DFT results

1. La2MnAlO6 [P4/mmm], at 5 GPa: PBE average DOS within approximately ±0.2 eV of the Fermi level 0.181 states/eV per atom
2. W3Ti2Si4 [C2/m]: MACE-MPA-0 (machine-learned potential) lowest zone-centre optic mode frequency (negative when imaginary) 74.43 1/cm
3. ordered Cd0.5Zn0.5S [P6_3mc], -2% biaxial strain in the (10-10) plane: GLLB-SC hole effective mass (harmonic mean over directions) 0.517 m_0
4. TiTa2Nb5C4 [P3m1]: PBEsol a-axis length 3.093 Å, cell length c 19.70 Å, ρ_calc 9.384 g cm⁻³, average nearest-neighbour interatomic distance 2.170 Å
5. Sc4PO4Cl [C2/m]: LDA enthalpy of formation -3.13 eV/atom
6. CuSiO3 [R32]: LDA+U largest single-site spin moment (m_max) 0.561 μB
7. face-centered cubic Ir: MEAM (force field) Hill-averaged shear modulus GH 225.0 GPa, VRH Young's modulus 561.7 GPa, elastic stiffness c11 600.5 GPa, elastic stiffness c12 257.4 GPa, elastic stiffness c44 269.8 GPa, Poisson's ratio (Hill) 0.248; vs observed: shear modulus = 214 GPa, Young's modulus = 538 GPa (293 K), C11 = 580 GPa (fcc, 298 K), C12 = 252 GPa (0 K), C44 = 262 GPa (fcc), Poisson's ratio = 0.26 (fcc, 298 K, annealed)
8. LiYAgP2 [Pmmm], +2% uniaxial strain along [010]: PET-MAD-S 1.6 (machine-learned potential) strain energy Es 1.095 meV per atom, uniaxial stress (tension positive) 0.842 GPa
9. YVSe2Te2 [P-6m2]: PET-OMat-S (machine-learned potential) (remark: not the ground state; doubtful: it includes the strain energy of another functional's geometry) enthalpy of formation -0.71 eV/atom
10. Sc3In2AlN6 [P3m1], -0.75% biaxial strain in the (0001) plane: PBEsol conduction-band effective mass 0.37 m_0
11. B2 MnNi [Pm-3m]: LDA average DOS within approximately ±0.2 eV of the Fermi level 0.946 states/eV per atom, mean Fermi velocity ⟨vF⟩ 3.154 10⁵ m/s, spin polarization near the Fermi level -42.44 %, Hill-averaged shear modulus GH 56.69 GPa, VRH Young's modulus 154.8 GPa, elastic stiffness c11 214.3 GPa
12. gamma-Ge3N4, +2% biaxial strain in the (111) plane: LDA volume per atom 10.1 Å3/atom
13. Cu2NiSnS4 [Fmm2]: PBE (remark: doubtful: it includes the strain energy of another functional's geometry) enthalpy of formation -0.31 eV/atom
14. WZr2SnTe8 [Pm], at 4 GPa: rev-vdW-DF2 average DOS within approximately ±0.4 eV of the Fermi level 0.486 states/eV per atom
15. Pb2SnTiO6 [R3m]: HSE06 (remark: doubtful: the step to a band edge, which was taken from another method's bands, may not hold here) calculated direct gap Eg,dir 4.329 eV
16. wurtzite InN [P63mc], -1.5% uniaxial strain along [0001]: PBEsol (remark: without LO-TO splitting) maximum zone-center phonon frequency (no LO-TO splitting) 568 1/cm; vs observed: InN (F-43m): highest zone-centre phonon = 457 cm⁻¹ (film, Raman scattering)
17. AuIn [P-3m1]: PBEsol average DOS within approximately ±0.2 eV of the Fermi level 0.399 states/eV per atom
18. PbGe7 [Pmm2]: r2SCAN average DOS within approximately ±0.2 eV of the Fermi level 0.039 states/eV per atom
19. In2AlPAs2 [Imm2], +4.5% shear strain between [010] and [001]: optB86b-vdW hole effective mass (harmonic mean over directions) 0.110 m_0
20. ordered Cd0.25Zn0.75S [P3m1], +2% biaxial strain in the (0001) plane: PBEsol a-axis length 3.931 Å, cell length c 12.56 Å, ρ_calc 4.313 g cm⁻³, average nearest-neighbour interatomic distance 2.349 Å, minimum distance from Cd to its nearest neighbors 2.476 Å, longest Cd bond length in the first coordination shell 2.511 Å
21. ordered Mg0.75Zn0.25O [Pm-3m], +0.8% biaxial strain in the (001) plane: HSE06@PBE calculated direct gap Eg,dir 4.765 eV
22. NaBr [Cmcm]: GLLB-SC conduction-band effective mass 0.39 m_0
23. CdAl2CSi [P3m1], at 3 GPa: r2SCAN ρ_calc 4.062 g cm⁻³, average nearest-neighbour interatomic distance 2.268 Å, average distance from the Cd site to its 9 nearest neighbors 3.175 Å
24. Sn2SeTe [R-3m]: PBE ρ_calc 6.090 g cm⁻³, average nearest-neighbour interatomic distance 3.084 Å, a-axis length 4.411 Å, cell length c 21.55 Å, average distance from the Sn site to its 6 nearest neighbors 3.118 Å